First-principles data

| Formula | Space group | System | Method | Remark | E_f [eV atom⁻¹] | experiment |
|---|---|---|---|---|---|---|
| C40 NbSi₂ | #181 | - | DFT-PBE | doubtful: it includes the strain energy of another functional's geometry | -0.5 | formation enthalpy = -32.1 kcal/mol (298 K) |
| CsKB6H6 | F-43m | - | PBE+D3(BJ) | doubtful: it includes the strain energy of another functional's geometry | -0.3 | - |
| PbSiO4 | Pmn21 | - | PW91 | doubtful: it includes the strain energy of another functional's geometry | -1.5 | - |
| Hf₂TiVO₈ | #8 | - | DFT-PBE | doubtful: it includes the strain energy of another functional's geometry | -3.0 | - |
| BiInSe₃ | #12 | 2D form, 1L nanosheet | r²SCAN+D3(BJ) | doubtful: it includes the strain energy of another functional's geometry | -0.5 | - |
| GeSiCSn | #160 | - | DFT-PBE | doubtful: it includes the strain energy of another functional's geometry | 0.4 | - |
| SnPtS₄ | #12 | - | rev-vdW-DF2 | - | -0.5 | - |
| ThHfPd₆ | #194 | - | DFT-PBEsol | - | -0.9 | - |
| In₂GaAl₂P₅ | #160 | - | SevenNet-0 (machine-learned potential) | - | -0.4 | - |
| InAlS₃ | #161 | - | DFT-PBE | - | -0.8 | - |
| Sn₇PbS₂Se₂Te₄ | #1 | - | MACE-MPA-0 (machine-learned potential) | - | -0.4 | - |
| CaCu5-type YNi₅ | - | - | DFT (LDA) | doubtful | -0.3 | formation enthalpy = -204.6 kJ/mol (298 K, experimental value quoted from Pasturel et al.) |